DFT results

Task: estimate the PBE0 result for chalcopyrite CuGaSe2.
Answer: calculated smallest valence-to-conduction band separation at the same k-point 1.98 eV
When it is measured, the band gap is 1.68 eV (chalcopyrite).

Task: estimate the DD-r2SCANH with spin-orbit coupling result for K3NaSe8Sn3 (space group P4/nbm) (on the r2SCAN+rVV10 structure).
Answer: calculated smallest valence-to-conduction band separation at the same k-point 2.85 eV

Task: estimate the r2SCANh result for Ag2WO4 (space group Pnn2) (on the r2SCAN structure).
Answer: calculated smallest valence-to-conduction band separation at the same k-point 2.69 eV
Measurements on it find an optical gap of 3.22 eV (at an unstated temperature, on a commercial sample).

Task: estimate the r2SCAN0 result for AlCuTe2 (space group I-42d).
Answer: calculated smallest valence-to-conduction band separation at the same k-point 3.18 eV
Measurements on it find a band gap of 2.06 eV.

Q: What does PBE0 give for Cl3Sc (space group R-3)?
A: The calculated smallest valence-to-conduction band separation at the same k-point is 6.27 eV.

Q: What does CAM-B3LYP give for I4SeTl6 (space group P4/mnc) (on the r2SCAN+rVV10 structure)?
A: The calculated smallest valence-to-conduction band separation at the same k-point is 4.24 eV.
Experiment gives it an optical gap of 1.86 eV (at an unstated temperature).

Q: What does CAM-B3LYP give for Ba4Cl2Ge3S9 (space group P63) (on the r2SCAN+rVV10 structure)?
A: The calculated smallest valence-to-conduction band separation at the same k-point is 6.63 eV.
In the lab, it shows a band gap of 2.91 eV (hexagonal).

Q: What does PBEsol-1/2 give for In2O16Rb2Te6 (space group P-1) (on the r2SCAN structure)?
A: The calculated smallest valence-to-conduction band separation at the same k-point is 4.27 eV.

Task: estimate the HSE06, corrected for spin-orbit coupling result for RhSb3 (space group Im-3).
Answer: calculated smallest valence-to-conduction band separation at the same k-point 0.16 eV

Q: What does optB88-vdW give for rhombohedral Bi2Se3 (space group R-3m)?
A: The calculated smallest valence-to-conduction band separation at the same k-point is 0.24 eV.
As measured, it has a band gap of 0.28 eV (tetradymite type).

Q: What does HSEsol give for NbSbO4 (space group Pna21)?
A: The calculated smallest valence-to-conduction band separation at the same k-point is 3.77 eV.
Experimentally, it has a band gap of 3.12 eV (powder).

Task: estimate the QSGW with the vertex result for Ba2BiInS5 (space group Cmc21) (on the r2SCAN+rVV10 structure).
Answer: calculated smallest valence-to-conduction band separation at the same k-point 3.25 eV